Simulation summary

Q: What does PBEsol give for CaZnBiF (P4/nmm)?
A: The ΔHf is -1.61 eV/atom.

Q: What does PBE give for AuBr (I41/amd) (at 4 GPa)?
A: The mean atomic volume is 26.0 Å3/atom.
Measurements on AuBr (I41/amd) at ambient pressure find a volume of 27.85 Å³/atom (diffraction).

Q: What does PET-OMat-S (machine-learned potential) give for Ca2SbI (P3m1) (remark: without LO-TO splitting)?
A: The highest phonon wavenumber at q = 0 (without LO–TO splitting) is 206 cm-1.

Q: What does PBE give for GaAlO3 (R-3) (+2.4% biaxial strain in the (10-10) plane)?
A: The strain energy is 12.85 meV atom⁻¹ and the average in-plane stress (tensile positive) is 8.945 GPa.

Task: estimate the PBEsol result for Ni2AgCuSn4 (P2/m).
Answer: mean atomic volume 18.4 Å3/atom

Q: What does MACE-MPA-0 (machine-learned potential) give for Ti2WCoSi4 (Pm)?
A: The mean atomic volume is 13.7 Å3/atom.

Q: What does PBEsol give for rocksalt NbN (remark: doubtful)?
A: The mean atomic volume is 10.5 Å3/atom.
Measurements on it find a volume of 10.52 Å³/atom (diffraction).

Q: What does PBE give for WTaN2 (P3m1)?
A: The mean atomic volume is 12.5 Å3/atom.

Q: What does MACE-MPA-0 (machine-learned potential) give for MgZnGeSb2 (P-6m2) (at 1 GPa)?
A: The mean atomic volume is 26.5 Å3/atom.

Q: What does r²SCAN give for a sheet of Pb2SSe (+0.5% biaxial strain in its plane) (remark: doubtful)?
A: The ionization potential is 4.45 eV.

Task: estimate the HSE06 result for a sheet of HfTiMoS6 (on the lattice of HfSnMoS6) (remark: doubtful: this k-mesh is coarse for a metal).
Answer: work function 6.53 eV

Task: estimate the revPBE result for GeSiO4 (Cc) (+1.6% biaxial strain in the (001) plane).
Answer: strain energy 1.944 meV atom⁻¹ and average in-plane stress (tensile positive) 1.223 GPa

Q: What does PBEsol give for SrRuO3 (Imma) (+1.5% biaxial strain in the (001) plane)?
A: The magnetic moment per atom is 0.36 μB/atom.
As measured, unstrained SrRuO3 (orthorhombic perovskite, Pnma) has a saturation moment per atom of 0.28 μB.

Q: What does HSE06@PBE give for MgNb2O6 (Cmmm)?
A: The calculated direct gap Eg,dir is 4.210 eV.
As measured, MgNb2O6 (Pbcn) has an optical gap of 4.2 eV (single crystal, 15 K, optical absorption edge).

Q: What does PBEsol give for CuPt-ordered Ga2PAs (-1.5% biaxial strain in the (11-20) plane)?
A: The mean atomic volume is 20.9 Å3/atom.

Q: What does PET-OMat-S (machine-learned potential) give for WMo3N4 (P3m1) (P3m1 order with 12% unlike pairs)?
A: The ΔHf is -0.44 eV/atom.